Simulation summary

Compound  Space group  Case  Functional  Remark  Calculated optical band gap energy [eV]  experiment
Ba$_6$SbB$_3$S$_{12}$  P2$_1$/c, #14  on the r2SCAN+rVV10 structure  r²SCAN+rVV10 with independent particles and HSE06's gap, where absorption reaches 1 per μm  -  3.44  -
SrNa$_2$GeS$_4$  R3c, #161  on the r2SCAN structure  r²SCAN with independent particles and HSE06's gap, where absorption reaches 1 per μm  -  3.95  optical gap 3.8 eV (at an unstated temperature, from the absorption edge)
CdEr$_2$S$_4$ spinel  -  on the r2SCAN structure  G0W0 and the Wannier-Mott model, for the lowest exciton, which may be dark or indirect  with the binding by the Wannier–Mott model; 4f levels left out  2.63  optical gap 1.8 eV (spinel, approximate, optical absorption)
paraelectric SbSI  -  on the r2SCAN+rVV10 structure  r²SCAN+rVV10 with independent particles and HSE06's gap, where absorption reaches 1 per μm  by direct transitions alone, 0.16 eV above the indirect gap  2.42  band gap 1.89 eV (paraelectric orthorhombic Pnma, single crystal, 300 K, optical absorption spectroscopy)